First-principles data

When Ti3GaAl2 (space group P-3m1, no. 164) is calculated with r²SCAN, the volume is 16.0 Å^3/atom.
We ran r²SCAN on Sr3Cu20Sb11 (space group F-43m, no. 216) and found that its volume is 18.5 Å^3/atom.
We ran r²SCAN on Cu2BeSiSe4 (space group I-4, no. 82) and found that its volume is 19.6 Å^3/atom.
We ran HSEsol on YIn31Te32S16 (space group Cm, no. 8) and found that its volume is 32.5 Å^3/atom.
We ran r2SCAN+U on Cu2Sc2O5 (space group Pna21, no. 33) and found that its volume is 11.2 Å^3/atom. In the lab, it shows a volume of 11.26 Å³/atom (diffraction).
When TaSi (space group Pnma) is calculated with r²SCAN, the volume is 15.2 Å^3/atom.
We ran r²SCAN on LaIr2In2 (space group P4/nmm, no. 129) and found that its volume is 22.2 Å^3/atom.
When Ce2RhGe3 (space group Pmm2) is calculated with r²SCAN, the volume is 22.0 Å^3/atom.
We ran r²SCAN on Cu2CdSnSeS3 (space group Cm) and found that its volume is 22.0 Å^3/atom.
When V2Mo2O11 (space group Pnma) is calculated with r2SCAN+U, the volume is 15.1 Å^3/atom.
When Ba3Ti3O8 (space group C2/m, no. 12) is calculated with HSE, the volume is 14.0 Å^3/atom.
We ran GGA-PBEsol on Ag16Ga8Al7SbTe32 (space group I-4, no. 82) and found that its volume is 30.2 Å^3/atom.